Formula & Space group & Theory & V/N [A^3/atom] & observed \\
\hline
BaAuH & P-6m2 & r2SCAN+rVV10 & 25.3 & - \\
Na2PbSeBr2 & I4/mmm & optB86b-vdW & 27.8 & - \\
orthorhombic TiWP2 & Imm2 & DFT (r2SCAN) & 14.7 & - \\
CaIr2Si2 & I4/mmm & DFT (r2SCAN) & 16.6 & - \\
orthorhombic Co2Rh2CuB2 & Cmmm & DFT (r2SCAN) & 10.2 & - \\
RbNaZnTe2 & Cmc21 & r2SCAN+rVV10 & 36.9 & - \\
monoclinic Li2CdF4 & C2/m & rev-vdW-DF2 & 13.4 & - \\
monoclinic NaReN2 & P21/m & DFT (r2SCAN) & 10.8 & - \\
monoclinic Cs2Li2ZrTe4 & C2/m & DFT (r2SCAN) & 33.9 & - \\
tetragonal CuGaSi2As4 & I-4 & r2SCAN+rVV10 & 20.8 & - \\
hexagonal YbCuGe & P63/mmc & BEEF-vdW & 20.0 & YbCuGe (P63mc): volume 18.04 Å³/atom (diffraction) \\
cubic perovskite RbMgF3 & Pm-3m & DFT (r2SCAN) & 13.4 & - \\
Sc2CuGa & Fm-3m & DFT (r2SCAN) & 17.9 & - \\
orthorhombic LiZnGa & Cmcm & DFT (r2SCAN) & 14.9 & - \\
orthorhombic HgTaS2 & Pbcm & rev-vdW-DF2 & 21.9 & - \\
NbAuAl & P63/mmc & r2SCAN+rVV10 & 16.6 & - \\
cubic CuTe & F-43m & r2SCAN+rVV10 & 24.5 & CuTe (Pmmn): volume 22.45 Å³/atom (diffraction) \\
rhombohedral V5CN4 & R3m & DFT (r2SCAN) & 8.6 & - \\
tetragonal B2SO6 & I-42d & r2SCAN+rVV10 & 9.6 & - \\
monoclinic Na2LuInO4 & C2/m & r2SCAN+rVV10 & 12.6 & - \\
LiSr2Bi & Fm-3m & hybrid DFT (HSE06) & 34.4 & - \\
orthorhombic Rb2CuTaS4 & Fddd & hybrid DFT (HSE06) & 29.2 & volume 28.19 Å³/atom (diffraction) \\
tetragonal SmCo2Be2 & I4/mmm & DFT (r2SCAN) & 13.5 & - \\
tetragonal TiNiBe2 & P4/mmm & DFT (r2SCAN) & 10.7 & - \\
monoclinic Li3AlF6 & C2 & DFT (PBEsol) & 9.7 & - \\
Bi2In2P2Se3 & R3m & rev-vdW-DF2 & 28.2 & - \\
CaMg2Sb2 & P-3m1 & DFT (r2SCAN) & 28.5 & volume 28.51 Å³/atom (diffraction) \\
rhombohedral InGeP & R3m & DFT (r2SCAN) & 24.8 & - \\
cubic Mg2RuGe & F-43m & DFT (r2SCAN) & 15.5 & - \\
CsCuBr2 & P4/nmm & r2SCAN+rVV10 & 30.6 & - \\
orthorhombic Sr3NiO4 & Immm & r2SCAN+U+rVV10 & 14.7 & - \\
tetragonal AgBI4 & I-4 & r2SCAN+rVV10 & 34.9 & - \\